{"compound": "Si", "system": "(111) facet, 18.8 Å layer with hydrogen surface passivation", "method": "PBE", "VBM depth below vacuum [eV]": 4.74}
{"compound": "Sr2HfO4", "space_group": "Pbam", "system": "(010) surface, 5.2 Å film", "method": "PBE0@PBE", "VBM depth below vacuum [eV]": 5.69}
{"compound": "ZnMgO2", "space_group": "No. 123", "system": "(110) facet, 10.6 Å thick", "method": "r2SCAN", "VBM depth below vacuum [eV]": 4.64}
{"compound": "NaCl", "system": "(110) facet, 8.0 Å thick", "experiment": "NaCl (Fm-3m): ionisation energy = 9 eV", "method": "PBE+D3", "VBM depth below vacuum [eV]": 6.36}
{"compound": "In5N2P3", "space_group": "No. 160", "system": "(11-20) facet, 3.9 Å thick", "method": "PBEsol", "VBM depth below vacuum [eV]": 5.46}
{"compound": "PbSnI6", "space_group": "R3", "system": "sheet, 1 layer", "method": "rev-vdW-DF2", "VBM depth below vacuum [eV]": 6.35}
{"compound": "ZnSe", "system": "(110) facet, 8.0 Å thick", "experiment": "ionisation energy = 6.82 eV ((110) face)", "method": "HSE06@PBE", "VBM depth below vacuum [eV]": 6.38}
{"compound": "antifluorite K2S", "system": "(111) facet, 16.6 Å thick", "method": "vdW-DF-cx", "VBM depth below vacuum [eV]": 2.86}
{"compound": "ZnCdSb4", "space_group": "No. 22", "system": "(110) facet, 4.6 Å thick", "method": "PBE", "VBM depth below vacuum [eV]": 4.10}
{"compound": "ReMoS2Te2", "space_group": "No. 44", "system": "(110) facet, 10.2 Å thick", "method": "PBE", "VBM depth below vacuum [eV]": 4.62}
{"compound": "Ga2PAs", "space_group": "No. 31", "system": "(100) facet, 7.9 Å thick", "method": "PBE", "VBM depth below vacuum [eV]": 5.19}
{"compound": "KI", "space_group": "No. 221", "system": "(110) facet, 6.1 Å thick", "experiment": "KI (Fm-3m): ionisation energy = 7.19 eV (photoelectric threshold)", "method": "PBE", "VBM depth below vacuum [eV]": 5.12}
{"compound": "GeTe", "system": "slab cut parallel to the (11-20) plane, approximately 13 Å thick, with Cd on the outermost Ge sites", "method": "PBE", "VBM depth below vacuum [eV]": 4.68}
{"compound": "Sn3HfSe2S6", "system": "atomically thin sheet", "method": "PBE", "VBM depth below vacuum [eV]": 6.56}
{"compound": "WMoS2Te2", "space_group": "Pm", "system": "sheet, 1 layer", "method": "optB86b-vdW", "remark": "doubtful", "VBM depth below vacuum [eV]": 5.15}
{"compound": "MgHgZnTe3", "space_group": "P3m1", "system": "(11-20) surface, 6.7 Å film", "method": "HSE06@PBE", "VBM depth below vacuum [eV]": 5.70}
{"compound": "ZrHfS2Se2", "space_group": "No. 8", "system": "atomically thin sheet, 2-layer", "method": "r2SCAN", "remark": "doubtful", "VBM depth below vacuum [eV]": 5.94}
{"compound": "PbCl2", "system": "sheet", "method": "PBEsol", "VBM depth below vacuum [eV]": 7.21}
{"compound": "LiBSe2", "space_group": "No. 156", "system": "(11-20) facet, 7.0 Å thick", "method": "LDA", "VBM depth below vacuum [eV]": 4.95}
{"compound": "SiS2", "space_group": "No. 205", "system": "(001) facet, 11.4 Å thick", "method": "MS2", "remark": "doubtful: the cells may differ in a second way, such as a distortion that only some of them made, so their differences needn't come from the stated change", "VBM depth below vacuum [eV]": 5.74}
{"compound": "LiC", "space_group": "Immm", "system": "(100) surface, 7.3 Å film", "method": "PBE", "VBM depth below vacuum [eV]": 5.99}
{"compound": "MoWSe4", "space_group": "No. 51", "system": "atomically thin sheet, 2-layer", "method": "rev-vdW-DF2", "VBM depth below vacuum [eV]": 5.23}
{"compound": "Ca2BaF6", "space_group": "No. 164", "system": "(10-10) facet, 14.0 Å thick", "method": "HSE06@PBE", "VBM depth below vacuum [eV]": 8.52}
{"compound": "InAl2N3", "space_group": "Cmc21", "system": "(110) surface, 14.7 Å film", "method": "PW91", "VBM depth below vacuum [eV]": 5.31}
{"compound": "Si3H", "system": "atomically thin sheet", "method": "WC", "VBM depth below vacuum [eV]": 4.80}
{"compound": "AlGaB2N4", "space_group": "No. 8", "system": "(010) facet, 5.7 Å thick", "method": "PBEsol", "VBM depth below vacuum [eV]": 5.41}
{"compound": "alpha-Ga2O3", "space_group": "No. 167", "system": "(0001) facet, 4.5 Å thick", "method": "SCAN", "VBM depth below vacuum [eV]": 6.35}
{"compound": "ZnMg3O4", "space_group": "No. 12", "system": "(010) facet, 4.5 Å thick", "method": "PBEsol", "VBM depth below vacuum [eV]": 4.32}
{"compound": "Cu2O", "space_group": "No. 224", "system": "(111) facet, 5.0 Å thick", "experiment": "ionisation energy = 5.78 eV ((111) face, 90 K, 6 eV laser photoemission)", "method": "PBEsol", "VBM depth below vacuum [eV]": 5.45}
{"compound": "PtSnS2Se2", "space_group": "No. 6", "system": "atomically thin sheet, 2-layer", "method": "PBE+D3(BJ)", "remark": "doubtful", "VBM depth below vacuum [eV]": 5.92}
{"compound": "α-CsSO2F", "space_group": "No. 62", "system": "(010) facet, 9.5 Å thick", "method": "PBEsol", "VBM depth below vacuum [eV]": 6.33}
{"compound": "BN", "system": "slab cut parallel to the (110) plane, ca. 8 Å thick", "method": "LAK", "VBM depth below vacuum [eV]": 6.85}